r2SCAN+D3(BJ)-ATM gives the aluminum gallium phosphide Al5GaP6 (P31m, trigonal) (ε_biax = -0.8% in the (0001) plane) (remark: without LO-TO splitting) a maximum zone-center phonon frequency (no LO-TO splitting) of 456 cm^-1. SevenNet-0 (machine-learned potential) gives Rb2TeBrF6 (Fm-3m, cubic) an elastic constant C11 of 35.16 GPa, an elastic constant C12 of 6.57 GPa and an elastic constant C44 of -2.23 GPa. PBE+D3(BJ) predicts that In2TeSe (R3m, rhombohedral) (remark: without LO-TO splitting) has a maximum zone-center phonon frequency (no LO-TO splitting) of 208 cm^-1. PET-OMat-S (machine-learned potential) predicts that the titanium palladium silicide TiPdSi2 (Pmn2_1, orthorhombic) has a cell volume per atom of 14.5 Å³ per atom. PBE+D3(BJ) predicts that SnZnO2 (P4mm) (at 1.5 GPa) has a volume strain εV of -5.693 %. PBE0@PBE gives HfSiO4 (F-43m, cubic) a computed minimum vertical band gap of 7.126 eV. DFT (PBEsol) gives AgTaW2 (Cmm2) a cell volume per atom of 16.4 Å³ per atom. DFT (r2SCAN) gives the chromium iron carbide Cr2Fe2C (P4/mmm, tetragonal) (remark: doubtful: it includes the strain energy of another functional's geometry) a formation energy per atom of 0.50 eV per atom. MACE-MPA-0 (machine-learned potential) predicts that RuFeNiAl (F-43m) has a compression modulus of 197 GPa. DFT (PBEsol) predicts that HP3-SiS2 has an effective mass of electrons of 0.49 mₑ. optB88-vdW gives W3NbS7Se (P3m1) (+2% biaxial strain in the (0001) plane) (remark: doubtful) a D(E) averaged from about 0.4 eV below to about 0.4 eV above EF of 0.197 states/eV per atom. LAK gives cubic PbCsBr3 (Pm-3m, cubic) (+1.5% shear deformation between [001] and [110]) a directionally averaged hole effective mass (harmonic mean) of 0.220 mₑ, a strain energy per atom of 0.126 meV/atom and a stress in shear of 0.060 GPa. Measurements on unstrained PbCsBr3 (Pnma) find a hole mass of 0.24 m_e (single crystal, angle-resolved photoelectron spectroscopy).